First-principles data

silica [P212121, no. 19], +0.5% biaxial strain in the (001) plane by DFT-PBEsol -> lattice parameter a 7.070 Å, unit cell dimension b 7.171 Å, unit-cell parameter c 7.139 Å, ρ 2.205 g cm⁻³, average nearest-neighbor distance 1.620 Å, d_min(O–first shell) 1.620 Å; vs experiment: SiO2 (P212121): a = 7.09, b = 7.22, c = 7.3 Å (diffraction, on the paper's own axes); unstrained SiO2 (β-tridymite, P212121): density 2.239 g/cm³ (428 K)
Ga4AlBAs4Sb2 [Cm, no. 8] by DFT (r2SCAN) -> lattice parameter a 6.965 Å, unit cell dimension b 12.01 Å, unit-cell parameter c 6.963 Å, ρ 5.187 g cm⁻³, average nearest-neighbor distance 2.336 Å, lattice angle β of the conventional cell 109.1 deg
Ag2FeSnS4 [Fmm2], -2% biaxial strain in the (001) plane by DFT-PBEsol -> lattice parameter a 7.604 Å, unit cell dimension b 7.605 Å, unit-cell parameter c 11.90 Å, ρ 5.004 g cm⁻³, average nearest-neighbor distance 2.327 Å, d_min(Fe–first shell) 2.237 Å; vs experiment: unstrained Ag2FeSnS4 (hocartite, tetragonal, I-42m): density 4.77 g/cm³
fcc Xe [Fm-3m] by r²SCAN+D3(BJ) -> lattice parameter a 6.256 Å, ρ 3.561 g cm⁻³, average nearest-neighbor distance 4.424 Å; vs experiment: a = 6.35 Å (fcc, below -111.76 C), density 3.77 g/cm³ (fcc)
ZrIrCo [Imma, no. 74] by DFT (r2SCAN) -> lattice parameter a 4.911 Å, unit cell dimension b 5.233 Å, unit-cell parameter c 7.051 Å, ρ 12.55 g cm⁻³, average nearest-neighbor distance 2.617 Å, d_min(Co–first shell) 2.456 Å
Au2Cu3 [I4/mmm, no. 139] by DFT (r2SCAN) -> lattice parameter a 3.077 Å, unit-cell parameter c 14.72 Å, ρ 13.93 g cm⁻³, average nearest-neighbor distance 2.597 Å
YSc3Pd8Cu4 [Immm, no. 71], -1.5% uniaxial strain along [001] by DFT (r2SCAN) -> lattice parameter a 5.801 Å, unit cell dimension b 7.508 Å, unit-cell parameter c 11.45 Å, ρ 8.857 g cm⁻³, average nearest-neighbor distance 2.731 Å, d_min(Cu–first shell) 2.707 Å
Ca2N2Br [C2/c, no. 15], +1% biaxial strain in the (010) plane by DFT (r2SCAN) -> lattice parameter a 14.56 Å, unit cell dimension b 3.903 Å, unit-cell parameter c 6.606 Å, ρ 3.411 g cm⁻³, average nearest-neighbor distance 2.031 Å, d_min(Ca–first shell) 2.238 Å
CoGaAl2 [Cmcm, no. 63], -2% biaxial strain in the (010) plane by DFT (r2SCAN) -> lattice parameter a 2.968 Å, unit cell dimension b 9.308 Å, unit-cell parameter c 7.790 Å, ρ 5.636 g cm⁻³, average nearest-neighbor distance 2.426 Å, d_min(Al–first shell) 2.406 Å
AgTlO2 [R-3m, no. 166] by DFT (r2SCAN) -> lattice parameter a 3.431 Å, unit-cell parameter c 19.20 Å, ρ 8.759 g cm⁻³, average nearest-neighbor distance 2.122 Å, d_min(Ag–first shell) 2.069 Å, maximum first-shell bond length around silver 2.069 Å; vs experiment: a = 3.568, c = 18.818 Å (3-layer polytype, powder)
Hf3Ta4TiSi4 [Amm2, no. 38], +2% biaxial strain in the (001) plane by DFT (r2SCAN) -> lattice parameter a 5.221 Å, unit cell dimension b 9.030 Å, unit-cell parameter c 8.783 Å, ρ 11.38 g cm⁻³, average nearest-neighbor distance 2.639 Å, d_min(Ta–first shell) 2.657 Å
TaNb3As2N2 [Cm, no. 8], at 4.5 GPa by DFT (r2SCAN) -> lattice parameter a 11.32 Å, unit cell dimension b 3.104 Å, unit-cell parameter c 6.528 Å, ρ 9.582 g cm⁻³, average nearest-neighbor distance 2.333 Å, d_min(N–first shell) 2.235 Å
SrB2S4 [R-3, no. 148], +1% biaxial strain in the (0001) plane by hybrid DFT (HSE06) -> lattice parameter a 8.752 Å, unit-cell parameter c 22.03 Å, ρ 2.429 g cm⁻³, average nearest-neighbor distance 1.986 Å, d_min(B–first shell) 1.789 Å, maximum first-shell bond length around boron 1.810 Å; vs experiment: unstrained SrB2S4 (R-3): a = 8.605, c = 21.542 Å (diffraction)
PtNiSi2 [Pm, no. 6], -1.6% biaxial strain in the (001) plane by DFT (r2SCAN) -> lattice parameter a 5.272 Å, unit cell dimension b 3.407 Å, unit-cell parameter c 11.85 Å, ρ 9.674 g cm⁻³, average nearest-neighbor distance 2.326 Å, d_min(Ni–first shell) 2.254 Å
hexagonal zinc telluride [P63mc, no. 186], +2% uniaxial strain along [11-20] by hybrid DFT (HSE06) -> lattice parameter a 4.332 Å, unit-cell parameter c 7.105 Å, ρ 5.477 g cm⁻³, average nearest-neighbor distance 2.659 Å, d_min(Te–first shell) 2.659 Å, maximum first-shell bond length around tellurium 2.675 Å; vs experiment: unstrained ZnTe (cubic, F-43m): density 5.51 g/cm³ (298 K); unstrained ZnTe (wurtzite, P63mc): a = 4.31, c = 7.09 Å (298 K)
Sc4ZrO [C2/c] by DFT (r2SCAN) -> lattice parameter a 14.33 Å, unit cell dimension b 5.696 Å, unit-cell parameter c 6.076 Å, ρ 3.982 g cm⁻³, average nearest-neighbor distance 2.389 Å, lattice angle β of the conventional cell 105.1 deg
Sb2SSeTe [C2/m, no. 12], -1% biaxial strain in the (100) plane by rev-vdW-DF2 -> lattice parameter a 19.75 Å, unit cell dimension b 4.050 Å, unit-cell parameter c 7.011 Å, ρ 5.740 g cm⁻³, average nearest-neighbor distance 2.850 Å, d_min(Te–first shell) 2.968 Å
Lu3PBi2 [P-3m1, no. 164], -0.75% biaxial strain in the (0001) plane by DFT (r2SCAN) -> lattice parameter a 4.156 Å, unit-cell parameter c 10.57 Å, ρ 10.22 g cm⁻³, average nearest-neighbor distance 2.935 Å, d_min(P–first shell) 2.825 Å, maximum first-shell bond length around phosphorus 2.825 Å
HfZr2NbO8 [I4/mmm, no. 139] by DFT (r2SCAN) -> lattice parameter a 5.051 Å, unit-cell parameter c 10.10 Å, ρ 7.502 g cm⁻³, average nearest-neighbor distance 2.178 Å
Hf4BC3 [Pm-3m], +1.6% uniaxial strain along [111] by DFT (r2SCAN) -> lattice parameter a 4.690 Å, ρ 12.25 g cm⁻³, average nearest-neighbor distance 2.345 Å, d_min(Hf–first shell) 2.345 Å, maximum first-shell bond length around hafnium 2.345 Å, average lateral strain -0.347 %
L10 NbIr, -1% uniaxial strain along [001] by DFT (r2SCAN) -> lattice parameter a 2.870 Å, unit-cell parameter c 3.837 Å, ρ 14.98 g cm⁻³, average nearest-neighbor distance 2.793 Å, d_min(Nb–first shell) 2.793 Å, maximum first-shell bond length around niobium 2.870 Å; vs experiment: unstrained NbIr (L1_0, P4/mmm): density 15.2 g/cm³; unstrained NbIr (P4/mmm): a = 2.85, c = 3.861 Å (diffraction)
C4S6 [P21/c, no. 14], at 3 GPa by r²SCAN+D3(BJ) -> lattice parameter a 6.988 Å, unit cell dimension b 10.21 Å, unit-cell parameter c 9.463 Å, ρ 2.465 g cm⁻³, average nearest-neighbor distance 1.599 Å, d_min(C–first shell) 1.374 Å
SrPdNiAl5 [Imm2, no. 44] by DFT (r2SCAN) -> lattice parameter a 4.049 Å, unit cell dimension b 7.234 Å, unit-cell parameter c 9.915 Å, ρ 4.433 g cm⁻³, average nearest-neighbor distance 2.518 Å
MoW5Ir4Ni2 [Cm, no. 8] by DFT (r2SCAN) -> lattice parameter a 26.71 Å, unit cell dimension b 2.754 Å, unit-cell parameter c 4.783 Å, ρ 18.24 g cm⁻³, average nearest-neighbor distance 2.683 Å, lattice angle β of the conventional cell 100.3 deg